DFT results

In6P3AsSb2 [Pm], neutral As-on-In antisite defect (As_In) (site 4 of 6), simulation box of 24 atoms
functional: hybrid DFT (HSE06)
remark: doubtful
net spin magnetization integrated over the cell: 0.250 μ_B
maximum site-projected spin moment: 0.039 μ_B

La-Rh-In-Sn compound La2Rh4InSn3 [P-4m2]
functional: DFT (PBEsol)
density of states within about 0.4 eV of the Fermi energy: 0.703 states/eV per atom

Zr4TiIn3 [I4/mmm]
functional: PET-OMAD-S (machine-learned potential)
C44: 72.95 GPa
Voigt-Reuss-Hill Poisson ratio ν_VRH: 0.299
longitudinal sound speed in the polycrystalline material: 4.525 km s⁻¹
isotropic aggregate V_S: 2.425 km s⁻¹
θ_D from the mean sound velocity: 293.4 K

NiBi2O6 [Pnnm], neutral Bi interstitial, 36-atom cell
functional: DFT (r2SCAN)
density of states within about 0.4 eV of the Fermi energy: 0.214 states/eV per atom

trilead tetraoxide [P42/mbc]
functional: r2SCAN+rVV10
formation energy per atom: -1.20 eV/atom
experiment: formation enthalpy = -734.7 kJ/mol (tetragonal, 298 K)

lanthanum aluminum germanide [P63/mmc], neutral Al-on-Ge antisite defect (Al_Ge), 48-atom supercell, elemental reference states
functional: PET-OMAD-S (machine-learned potential)
energy of formation: 0.79 eV

Ca-Cu-Al compound CaCuAl [I4/mmm], (100) surface, slab thickness = 6.5 Å
functional: optB86b-vdW
remark: doubtful
density of states within about 0.2 eV of the Fermi energy: 0.411 states/eV per atom

Fe-Co-Ni compound FeCo4Ni7 [P-1], (001) surface, slab thickness = 6.0 Å
functional: DFT (LDA)
density of states within about 0.2 eV of the Fermi energy: 1.165 states/eV per atom
spin polarization near E_F: -79.97 %
maximum site-projected spin moment: 2.746 μ_B

strontium indium tin oxide (SrIn2SnO6) [R3]
functional: DFT (r2SCAN)
unit-cell parameter a: 5.619 Å
c: 14.91 Å

Ca2CdBi2 [Cmc21], (100) surface, 9.5 Å film
functional: hybrid DFT (HSE06)
calculated direct gap E_g,dir: 0.685 eV

sodium copper sulfide (NaCu4S4) [P-3m1], I at the S position (I_S) (next to 4 Cu), 6.25% I-doped
functional: DFT (PBEsol)
density of states within about 0.4 eV of the Fermi energy: 0.254 states/eV per atom

yttrium platinum phosphide (YPt3P) [I4mm]
functional: PET-OMAD-S (machine-learned potential)
G_VRH: 58.02 GPa
Hill Young's modulus E_H: 157.0 GPa
C11: 231.4 GPa
C12: 149.2 GPa
C13: 139.8 GPa
C33: 289.8 GPa

indium gallium aluminum oxide (InGaAl2O6) [C2/c], (001) surface, slab thickness = 7.8 Å
functional: HSE12s+SOC
electron affinity (EA): 4.70 eV

titanium tungsten platinum silicide (TiWPt2Si4) [P2/m]
functional: DFT (PBEsol)
density of states within about 0.4 eV of the Fermi energy: 0.406 states/eV per atom

zirconium palladium telluride (ZrPdTe4) [P-3m1], neutral Pd vacancy (V_Pd), 24-atom supercell, elemental reference states
functional: OFR2
remark: doubtful: it includes the strain energy of another functional's geometry
energy of formation: 2.41 eV

Sr4GeTeI2 [P2/m], Sb at the Ge position (Sb_Ge), substituted fraction x = 1/4
functional: DFT (r2SCAN)
unit-cell parameter a: 8.298 Å
b-axis lattice constant: 4.756 Å
c: 8.312 Å
doped-site bond distance d_avg, averaged over the 6 nearest neighbours: 3.251 Å
relative change in volume per atom: -0.538 %

Ba7Bi3O2 [I4/mmm], neutral Ba vacancy (site 2 of 3), 24-atom cell
functional: DFT (r2SCAN)
mean outward relaxation of the nearest neighbours around the defect: 0.249 Å
maximum host-atom displacement Δr_max: 0.295 Å

Ag2CdSnTe3Se [Cm]
functional: hybrid DFT (HSE06)
formation energy per atom: -0.35 eV/atom

ZrTeSe [Cm]
functional: optB88-vdW
density of states within about 0.4 eV of the Fermi energy: 0.337 states/eV per atom

Ba-Ir-Cu compound BaIrCu [C2/m]
functional: hybrid DFT (HSE06)
calculated bandgap: 0.00 eV

TiAuZn2 [F-43m], (110) surface, 6.6 Å film
functional: DFT (LDA)
density of states within about 0.2 eV of the Fermi energy: 0.782 states/eV per atom

Sr-Mg-Pd compound SrMg2Pd [Cmcm]
functional: DFT (r2SCAN)
unit-cell parameter a: 4.388 Å
b-axis lattice constant: 11.27 Å
c: 8.219 Å
experiment: a = 4.364 Å (single crystal, single-crystal X-ray diffraction, on the paper's own axes)

calcium magnesium germanide (Ca3Mg4Ge4) [C2/m], neutral Mg vacancy (V_Mg), simulation box of 33 atoms
functional: DFT (PBEsol)
density of states within about 0.4 eV of the Fermi energy: 0.239 states/eV per atom

C40 tantalum disilicide
functional: DFT (LDA)
volume per atom: 14.2 Å^3/atom
experiment: volume = 14.47 Å³/atom (diffraction)

Au-Cu-In compound Au12CuIn3 [P4/mmm], Ga at the In position (Ga_In) (site 1 of 2), substituted fraction x = 1/6
functional: hybrid DFT (HSE06)
substitution energy: 0.32 eV

zirconium aluminum molybdenum nitride (ZrAlMoN3) [I4mm], (110) surface, slab thickness = 6.5 Å
functional: DFT (r2SCAN)
E_surf: 1.40 J m⁻²

tantalum manganese silicide (Ta2Mn3Si) [P63/mmc], (10-10) surface, slab thickness = 4.2 Å
functional: hybrid DFT (HSE06)
remark: doubtful
work function: 4.38 eV

La9Al3N2 [P-3m1]
functional: hybrid DFT (HSE06)
density of states within about 0.4 eV of the Fermi energy: 0.605 states/eV per atom

Ag-Cu-In compound AgCuIn4 [Fmmm], neutral In vacancy (V_In) (site 2 of 2), 24-atom supercell, elemental reference states
functional: PET-OMat-S (machine-learned potential)
energy of formation: 0.59 eV

strontium gold phosphide (SrAuP) [P-6m2], (11-20) surface, slab thickness = 4.3 Å
functional: hybrid DFT (HSE06)
valence band maximum below the vacuum level: 3.66 eV

La3NPBi [P21/m], (010) surface, slab thickness = 6.5 Å
functional: r2SCAN+SOC
remark: doubtful: the gap is so narrow that the bands may be crossed or inverted
calculated bandgap: 0.09 eV

AlB2As3 [I-4m2]
functional: rSCAN
calculated bandgap: 0.89 eV